DFT results

trigonal Ti4VGe3 (space group P-31m) by r2SCAN meta-GGA => formation energy from the elements -0.71 eV/atom
Ti3Cu3O (space group Fd-3m), (111) surface by r2SCAN meta-GGA => H adsorption energy (r2SCAN) -1.22 eV, S adsorption energy (r2SCAN) -3.31 eV, r²SCAN adsorption energy difference ΔE_H* − ΔE_S* 2.09 eV
cubic Hf3NbO (space group Pm-3m), (211) facet by r²SCAN+rVV10 => surface energy per unit area 2.39 J/m²
rhombohedral Zr3Pd4 (space group R-3), (11-20) facet by r2SCAN meta-GGA => surface energy per unit area 1.64 J/m²
La3Ga5ZrO14 (space group P321) by HSE06 hybrid DFT => theoretical E_gap 5.60 eV
tetragonal Hf6Nb30C36F (space group P-4m2), nonmagnetic calculation by r2SCAN meta-GGA => density 8.56 g/cm³, cohesive energy 7.61 eV/atom, electronic DOS g(EF) 0.30 per eV per atom
nickeline (nickel arsenide), (11-22) facet, nonmagnetic calculation by r2SCAN meta-GGA => surface energy per unit area 0.95 J/m²
Mg2ZnO3 (space group Cmc21) by r²SCAN+U, scaled to measurement => Eem(Mn²⁺) from r²SCAN+U 2.44 eV
monoclinic YAl3N4 (space group Cm) by r²SCAN+rVV10 => G 63 GPa, E 167 GPa
tetragonal Ba2SrTi2O7 (space group I4/mmm) by DD-RSH-CAM with spin-orbit coupling => theoretical minimum direct energy gap less the fundamental gap with the dielectric-dependent range-separated hybrid DD-RSH-CAM 0.12 eV
tetragonal BeCdSi2P4 (space group I-4), point defect Co_Cd by the study of a defect in HSE06 (with r²SCAN's lattice and size correction) => HSE06 defect acceptor level above the VBM 1.68 eV, HSE06 depth of the defect's deepest level from the nearer band edge 0.37 eV
antiperovskite Ca3GeN by r²SCANh => atomic volume 22.0 A^3/atom [experiment: volume 21.53 Å³/atom (diffraction)]
triclinic Bi4O7 (space group P-1) by G0W0 with spin-orbit coupling => theoretical E_gap 2.35 eV [experiment: band gap 1.82 eV (powder, UV-vis diffuse reflectance)]
triclinic Ca7NiMo8O32 (space group P1) by r²SCAN, from the elastic constants => longitudinal elastic wave velocity of the polycrystalline aggregate 5.34 km/s, polycrystalline transverse sound velocity 2.89 km/s, Debye characteristic temperature from elastic data 407 K
rhombohedral KZn4P3 (space group R-3m) by DD-r²SCANH with spin-orbit coupling => DD-r2SCANH minimum direct gap minus fundamental gap 0.28 eV
LiMgBN2 (space group I-4m2) by the study of doping limits (r²SCAN, against HSE06's band edges) => n-type Fermi-level limit below EC -0.15 eV, p-type Fermi level limit above Ev 1.84 eV
tetragonal BaAu2O4 (space group I41/a), (110) facet by r2SCAN meta-GGA => H2O adsorption energy with the functional used in this calculation -0.90 eV
Zr4AlGe7 (space group I-4m2), (001) surface by RPBE => ΔE_ads of undissociated H2O at the RPBE level -0.27 eV
tetragonal Ba15PbCu32O32 (space group I-4m2) by HSE06 hybrid DFT => net spin moment 0.00 μ_B/atom
monoclinic ZnBeGe2N4 (space group Pc), (010) facet by r2SCAN meta-GGA (remark: on (010), next to Ge and N) => r2SCAN energy of H2 fragments coadsorbed on neighboring sites -2.29 eV
Ga2GeSe (space group I-42d) by HSE06 hybrid DFT => theoretical smallest valence-to-conduction band separation at the same k-point 1.27 eV, theoretical band gap including spin-orbit coupling 1.16 eV
monoclinic TiNb2C2 (space group C2/c), (10-1) facet by the study of adsorption in HSE06 (starting from r²SCAN's structures) => E_ads(O) from HSE06 -2.71 eV
tetragonal Sr2Cu2ZnO2S2 (space group I4/mmm) by r2SCAN meta-GGA => density 5.44 g/cm³, energy relative to competing phases 76 meV/atom, cohesive energy 4.37 eV/atom
monoclinic Cu13Ge2 (space group C2/m) by r2SCAN meta-GGA => formation energy from the elements 0.01 eV/atom